First-principles data

Calculations on Cd3SnTe4 (space group Pm-3m) with HSE06 yield a calculated electronic band gap of 0.00 eV.

Calculations on Bi3TeS2 (space group P-3m1) with mTASK (remark: doubtful: so small a gap may close between the k-points) yield a calculated electronic band gap of 0.02 eV.

With evGW0@PBEsol, we obtain for LiBSe2 (space group I-42d) a calculated electronic band gap of 3.10 eV.

With PBEsol, we obtain for FeCoPt (space group Pnma) (on the lattice of FeCoNi) a calculated electronic band gap of 0.00 eV.

Calculations on CdPtF6 (space group P-31c) with HISS yield a calculated electronic band gap of 5.58 eV.

With optB88-vdW, we obtain for Mo3SiC (space group Cmcm) a calculated electronic band gap of 0.00 eV.

In the lab, unstrained Ba3Y4O9 (R3) shows a band gap of 5.59 eV (powder, diffuse reflectance). With HSE06, we obtain for Ba3Y4O9 (space group R3) (under biaxial strain of -1% in the (10-10) plane) a calculated electronic band gap of 4.97 eV.

Calculations on Cu2MgCl4 (space group Aem2) (at 1 GPa) with HSE06 yield a calculated electronic band gap of 2.97 eV.

With HSEsol, we obtain for CrRu2MgZn (space group Pmmn) (+2.25% biaxial strain in the (100) plane) a calculated electronic band gap of 0.00 eV.

Calculations on Pb2ZnS3 (space group Immm) with AM05 (remark: doubtful: the gap is so narrow that the bands may be crossed or inverted) yield a calculated electronic band gap of 0.07 eV.

With HSE06, we obtain for NbW4CrN6 (space group P-6m2) (ferromagnetic) a calculated electronic band gap of 0.00 eV.

With PBEsol, we obtain for Rh3Co13 (space group Cmm2) (under biaxial strain of +1% in the (010) plane) a calculated electronic band gap of 0.00 eV.